Calculated properties

At the r²SCAN+rVV10 level, rhombohedral CdCN2 [No. 166] shows a net spin moment of 0.00 μB per atom.
According to DFT-r2SCAN, tetragonal Re2BeAlSi2 [No. 99] has a calculated band gap of 0.00 eV.
At the DFT-PBEsol level, tetragonal YPt5Al2 [No. 139] shows a product λ⟨ω²⟩ of EPC constant and mean square phonon frequency of 46 meV² and a logarithmic average phonon frequency ω_log of 12.3 meV.
According to derived from a switching path (energies and Berry phases in r²SCAN+rVV10), monoclinic NbOBr2 [No. 5] has an ideal polarisation-reversal field divided by the depolarising field P/ε0 of 0.47 % and a polar-state well depth divided by the polarisation reversal barrier of 100 %.
At the an independent-particle absorption spectrum (r²SCAN+rVV10, shifted to HSE06's gap) level, rhombohedral ordered In0.25Ga0.75Se [No. 160] (gap: HSE06, wavelength: 589, thickness: 500) shows a calculated offset of the absorption edge above E_g of 0.21 eV, a polarization anisotropy of the absorption onset of 1.23 eV, an absorption coefficient at 589 nm of 1.57 per μm, a theoretical maximum solar cell efficiency for a film 500 nm thick of 22.9 %, a n at 589 nm of 2.94 and a birefringence (λ = 589 nm) of 0.012.
At the r²SCAN+rVV10 with independent particles and HSE06's gap, where absorption reaches 1 per μm level, tetragonal K2HgSnTe4 [No. 121] (remark: by direct transitions alone, 0.51 eV above the indirect gap) shows an E(α = 1 μm⁻¹) of 1.61 eV.
According to DFT-r2SCAN, rhombohedral ordered SrMg1.5Cd0.5 [No. 166] has a net spin moment of 0.00 μB per atom.
According to DFT-r2SCAN, orthorhombic MoZn9 [No. 65] has a volume per atom of 14.1 Å³ per atom.
According to r²SCAN+rVV10, 1T-HfTe2 [No. 164] has a net spin moment of 0.00 μB per atom.
At the r²SCAN+D4 level, rhombohedral La2CCl2 [No. 166] shows a volume per atom of 26.4 Å³ per atom.
According to r²SCAN+rVV10, herzenbergite (SnS) has an ε_s of 27.6. When it is measured, the static permittivity is 32 (orthorhombic, distorted NaCl).
At the linear response in PBEsol level, tetragonal LiPtH2 [No. 123] shows an electron-phonon mass enhancement parameter λ of 0.54.
According to PBE, for the best-conducting or the mean polarisation, orthorhombic Na4SnSb3 [No. 25] (wavelength: 633, thickness: 10) has a lowest plasmon resonance energy (max-conductivity or avg. polarization) of 1.28 eV.
According to vdW-DF3-opt2, cubic perovskite KCdF3 has a volume per atom of 17.0 Å³ per atom. Experimentally, KCdF3 (Pnma) has a volume of 16.13 Å³/atom (diffraction).
At the r²SCAN+rVV10 level, rhombohedral Li4Y3S5 [No. 166] shows a smallest principal plasma frequency ħω_p of 0.22 eV, a planar-surface α_s of 50 %, a localised surface plasmon Q factor (−ε_1/ε_2) for 633 nm light of 0.00 and an optical reflectivity at a wavelength of 633 nm of 38 %.
At the r²SCAN+rVV10, for the best-conducting or the mean polarisation level, orthorhombic Cu3Te2Se [No. 25] shows a lowest plasmon resonance energy (max-conductivity or avg. polarization) of 2.05 eV.
At the DFT-r2SCAN level, AgCd(NO2)3 [R3] shows a volume per atom of 19.7 Å³ per atom.
At the linear response in PBEsol level, tetragonal Mg2PdSi2 [No. 141] shows an electron-phonon mass enhancement parameter λ of 0.61.
At the DFT-r2SCAN level, Pr2Ti2O5S2 [I4/mmm] (remark: 4f moments left out) shows a net spin moment of 0.00 μB per atom.
According to DFT-r2SCAN, rhombohedral Ti6VC [No. 160] has a ΔE_f of -0.20 eV/atom.
According to r²SCAN+rVV10, orthorhombic ZnSnN2 [Pna21] has an effective hole mass m_h* along the direction of largest mass of 1.97 m₀, an energy separation between the highest and second-highest valence bands at the VBM k-point of 0.04 eV, a minimum energy separation to the next conduction band for states near the CBM of 2.67 eV, a smallest energy separation to the next band among states near the valence band maximum of 0.00 eV and an average effective mass of the heavier carrier of 1.31 m₀.
According to DFT-r2SCAN, matlockite (PbClF) has an ε_s of 44.9.
At the DFT-r2SCAN level, tetragonal Sr2MgGe2 [No. 127] shows a volume per atom of 27.6 Å³ per atom.
At the r²SCAN, of the electrons alone, at long wavelengths level, trigonal Pb2SBr2 [No. 164] shows an optical anisotropy Δn of 0.427 and a refractive index of 2.531.
At the r²SCAN+rVV10 level, tetragonal LiGaGeSe4 [No. 82] shows a ΔE_f of -0.69 eV/atom.
At the DFT-r2SCAN level, orthorhombic AlVO4 [No. 20] shows a volume per atom of 20.3 Å³ per atom.
At the DFT-r2SCAN level, orthorhombic Cs2LiPS4 [No. 36] shows a ΔE_f of -1.18 eV/atom.
According to r²SCAN+rVV10 with independent particles and HSE06's gap, where absorption reaches 1 per μm, monoclinic ThTiBr4Cl4 [No. 5] (remark: by direct transitions alone, 0.11 eV above the indirect gap) has an E(α = 1 μm⁻¹) of 3.16 eV.
At the DFT-r2SCAN level, TlPb2Ta3O10 [Cmcm] shows a minimum energy separation to the next conduction band for states near the CBM of 0.00 eV, a smallest energy separation to the next band among states near the valence band maximum of 0.78 eV, a splitting between the spin-up and spin-down conduction band minima of 0.00 eV and an absolute VBM offset between spin channels of 0.00 eV.
At the r²SCAN+rVV10 level, orthorhombic ordered Sn0.5Ge0.5F2 [No. 20] shows a volume per atom of 16.4 Å³ per atom.
According to DFT-r2SCAN, tetragonal YCoBN [No. 129] has a ΔE_f of -1.15 eV/atom.
According to DFT-PBE, cubic SrAg [No. 221] has a net spin moment of 0.00 μB per atom.